Simulation summary

Crystal & Space group & Case & Method & Remark & Result & expt. \\
\hline
rhombohedral Ti$_{4}$C$_{3}$N & R$\bar{3}$m, #166 & (0001) biaxial strain, ε = -0.75% & WC & - & density of states within about 0.2 eV of the Fermi level 0.213 states/eV per atom & - \\
L12 HfAl3 & Pm-3m & - & DFT (PBE) & - & density of states within about 0.2 eV of the Fermi level 0.458 states/eV per atom & - \\
Cu4Ag2GaSn & Amm2 & +2% biaxial strain in the (010) plane, other dimensions held & DFT (PBEsol) & - & density of states within about 0.2 eV of the Fermi level 0.273 states/eV per atom; energy relative to the unstrained cell 9.039 meV/atom; mean in-plane stress, positive in tension 4.756 GPa & - \\
rhombohedral SnCdAu$_{2}$Li$_{4}$ & R3m, #160 & - & revPBE & - & density of states within about 0.2 eV of the Fermi level 0.245 states/eV per atom & - \\
Cu & - & - & DFT (PBE) & - & density of states within about 0.2 eV of the Fermi level 0.304 states/eV per atom; mean Fermi velocity 10.91 10⁵ m/s; shear modulus (Hill average) 50.55 GPa; Young's modulus (Hill average) 135.3 GPa; elastic constant C11 174.4 GPa; elastic constant C44 78.29 GPa & shear modulus 44 GPa (approximate), Young's modulus 125 GPa (fcc, 298 K), C11 169 GPa (cubic, 298 K), C44 75.4 GPa (at room temperature, by averaging published measurements, on single crystals) \\
HfTaNb2N4 & P2/m & at 5 GPa & DFT (PBEsol) & - & density of states within about 0.2 eV of the Fermi level 0.385 states/eV per atom & - \\
HfV2O6 & C222 & -2% biaxial strain in the (100) plane & DFT (PBE) & - & density of states within about 0.2 eV of the Fermi level 0.246 states/eV per atom; spin polarisation near the Fermi level 98.45 %; largest spin moment on one atom 0.938 μB; energy relative to the unstrained cell 4.376 meV/atom; mean in-plane stress, positive in tension -1.614 GPa & - \\
GaAlCO & P3m1 & +1.2% uniaxial strain along [0001] & DFT (PBEsol) & - & density of states within about 0.2 eV of the Fermi level 0.086 states/eV per atom; energy relative to the unstrained cell 0.348 meV/atom; uniaxial stress, positive in tension 0.787 GPa & - \\
C54 TiSi$_{2}$ & - & under 7.5 GPa pressure & DFT (PBE) & - & density of states within about 0.2 eV of the Fermi level 0.357 states/eV per atom & - \\
tetragonal PtCoSi$_{4}$ & P4/mmm, #123 & - & DFT (PBE) & - & density of states within about 0.2 eV of the Fermi level 0.215 states/eV per atom & - \\
orthorhombic Zn$_{2}$CaNSb & Pmmm, #47 & - & DFT (PBEsol) & - & density of states within about 0.2 eV of the Fermi level 0.281 states/eV per atom & - \\
beta-tin Ge & I41/amd & - & DFT-LDA & - & density of states within about 0.2 eV of the Fermi level 0.382 states/eV per atom; mean Fermi velocity 13.68 10⁵ m/s & - \\
TiWSi4 & F222 & - & PW91 & - & density of states within about 0.2 eV of the Fermi level 0.333 states/eV per atom & - \\
tetragonal MoVS$_{5}$ & I4mm, #107 & - & revTPSS & - & density of states within about 0.2 eV of the Fermi level 0.616 states/eV per atom & - \\
tetragonal TlAuTe$_{2}$ & I$\bar{4}$m2, #119 & (001) biaxial strain, ε = -2.25% & revPBE & doubtful: the average over energy may be far from the value at the Fermi level itself, and can even change the other way & density of states within about 0.2 eV of the Fermi level 0.479 states/eV per atom & - \\
B27 TiSi & - & under uniaxial strain of +2% in the [010] direction, other dimensions fixed & DFT (PBE) & - & density of states within about 0.2 eV of the Fermi level 0.281 states/eV per atom & - \\
rhombohedral ordered Ga$_{0.5}$Al$_{0.5}$P$_{0.5}$Sb$_{0.5}$ & R3m, #160 & - & PBE+D3 & - & density of states within about 0.2 eV of the Fermi level 0.036 states/eV per atom & - \\
cubic NbSrO$_{3}$ & - & (001) biaxial strain, ε = +1% & DFT (PBE) & - & density of states within about 0.2 eV of the Fermi level 0.256 states/eV per atom; energy relative to the unstrained cell 2.582 meV/atom; mean in-plane stress, positive in tension 3.364 GPa & - \\
gamma′-Co$_{3}$Ta & - & - & DFT (PBE) & - & density of states within about 0.2 eV of the Fermi level 0.960 states/eV per atom; mean Fermi velocity 2.545 10⁵ m/s; shear modulus (Hill average) 137.1 GPa; Young's modulus (Hill average) 348.2 GPa; elastic constant C11 379.5 GPa; elastic constant C12 188.8 GPa & - \\
monoclinic Ta$_{4}$ZrC$_{5}$ & C2/m, #12 & (001) biaxial strain, ε = +0.8% & DFT (PBEsol) & - & density of states within about 0.2 eV of the Fermi level 0.288 states/eV per atom; energy relative to the unstrained cell 3.194 meV/atom; mean in-plane stress, positive in tension 5.539 GPa & - \\
tetragonal CuW & P4/nmm, #129 & - & PW91 & - & density of states within about 0.2 eV of the Fermi level 0.523 states/eV per atom; mean Fermi velocity 4.053 10⁵ m/s & - \\
orthorhombic NbVSe$_{4}$ & Cmmm, #65 & - & DFT-LDA & - & density of states within about 0.2 eV of the Fermi level 0.756 states/eV per atom; largest spin moment on one atom 0.000 μB & - \\
hexagonal CuSi$_{3}$ & P$\bar{6}$m2, #187 & - & DFT (PBE) & doubtful & density of states within about 0.2 eV of the Fermi level 0.365 states/eV per atom; mean Fermi velocity 9.981 10⁵ m/s & - \\
MnTe & P63/mmc & +2% biaxial strain in the (0001) plane & WC & doubtful & density of states within about 0.2 eV of the Fermi level 0.386 states/eV per atom & - \\
hexagonal ZnPt & P6$_{3}$/mmc, #194 & - & DFT (PBE) & doubtful & density of states within about 0.2 eV of the Fermi level 0.260 states/eV per atom & - \\
orthorhombic Sn$_{2}$CuAg$_{5}$ & Pmm2, #25 & - & PW91 & - & density of states within about 0.2 eV of the Fermi level 0.291 states/eV per atom & - \\
Zr3Ta3Sb4 & Amm2 & - & r2SCAN meta-GGA & doubtful & density of states within about 0.2 eV of the Fermi level 0.722 states/eV per atom & - \\
NiAs-type PtSb & P6$_{3}$/mmc, #194 & - & DFT-LDA & - & density of states within about 0.2 eV of the Fermi level 0.482 states/eV per atom; mean Fermi velocity 7.482 10⁵ m/s & - \\
trigonal Al$_{3}$Pt$_{2}$ & P$\bar{3}$m1, #164 & - & r2SCAN meta-GGA & - & density of states within about 0.2 eV of the Fermi level 0.164 states/eV per atom; melting point 1795 K & melting point 1521 °C \\
FePtPdNi & Cmmm & +1.5% biaxial strain in the (001) plane & revPBE & - & density of states within about 0.2 eV of the Fermi level 0.963 states/eV per atom; spin polarisation near the Fermi level -50.06 %; largest spin moment on one atom 3.111 μB & - \\
orthorhombic PtSi & Pmmn, #59 & - & BLYP & - & density of states within about 0.2 eV of the Fermi level 0.139 states/eV per atom & - \\
hexagonal Ti$_{5}$Zr & P$\bar{6}$m2, #187 & under 20 GPa pressure & WC & - & density of states within about 0.2 eV of the Fermi level 0.910 states/eV per atom & - \\